## In-Bi compound InBi (P4/nmm, tetragonal), Zn_In center, 1 in 16
PBE results
substitution energy E_sub: 0.5 eV

## Pd (Fm3̄m, cubic), Co_Pd center, 1 in 27
PBEsol results
a-axis length: 3.864 Å
mean dopant-site bond length (CN = 12): 2.700 Å
relative variation of the volume per atom: -0.677 %

## InScO₃ (indium scandium oxide) (C2/m, monoclinic), (100)-oriented surface, 11.5 Å film
PBEsol results
VBM depth below vacuum: 6.2 eV

## HfZrN₂Cl₂ (C2/m, monoclinic)
rev-vdW-DF2 results
calculated direct band gap: 2.324 eV

## Nb2V2CN3 (Cm), (010) surface, 6.1 Å film
revPBE results
work function φ: 3.4 eV

## Sn₅GeS₃Se₃, free-standing 2D crystal
rev-vdW-DF2 results
remark: doubtful: it includes the strain energy of another functional's geometry
mixing enthalpy ΔH_mix with respect to Sn₂SSe and Ge₂SSe in the same 2D structure: -1.304 meV atom⁻¹

## Pb2CGe (R3m)
PBE results
electronic DOS in a window of about ±0.4 eV centered on the Fermi energy: 0.270 states/eV per atom

## ordered Ta₀.₅Nb₀.₅C (P6̄, hexagonal)
PBEsol results
remark: doubtful: it includes the strain energy of another functional's geometry
formation energy per atom: -0.1 eV atom⁻¹

## SnOS (P213), Sc substituting for Sn, 1 in 8
PBE results
remark: doubtful
net spin magnetization integrated over the cell: 0.001 μB
highest spin magnetic moment among all atomic sites: 0.000 μB

## Al₄SnSiO₁₀ (Amm2, orthorhombic)
PBEsol results
formation energy per atom: -2.7 eV atom⁻¹

## wurtzite MgO, (101̄0)-oriented surface, 8.6 Å film
PET-OMAD-S (machine-learned potential) results
surface formation energy: 1.4 J m-2
measured: MgO (phase not stated): surface energy = 1.2 J/m² (single crystal, 77 K, approximate mean effective surface energy to initiate cleavage, pre-cracked and tested at -196 C, double-cantilever beam cleavage)

## chalcopyrite CuInSe2 (I-42d), (110) surface, 10.2 Å film
HSE03 results
VBM depth below vacuum: 5.5 eV
measured: CuInSe2 (I-42d): ionisation energy = 5.65 eV (single crystal, (011) face, photoelectron spectroscopy)